First-principles data

formula; space group; system; functional; result; expt.
tetragonal HfO₂ (hafnium dioxide); P4₂/nmc, No. 137; (100) surface, 8.9 Å thick film; HSE06@PBE; calculated Eg (direct) 4.978 eV; bulk HfO2 (monoclinic, P21/c): smallest direct gap 5.61 eV (powder, 300 K, diffuse reflectance)
MoSe₂ (molybdenum(IV) selenide); -; two-dimensional crystal; HSE06; "calculated widest gap in the density of states around EF 2.063 eV; calculated E_LUMO − E_HOMO 2.063 eV"; -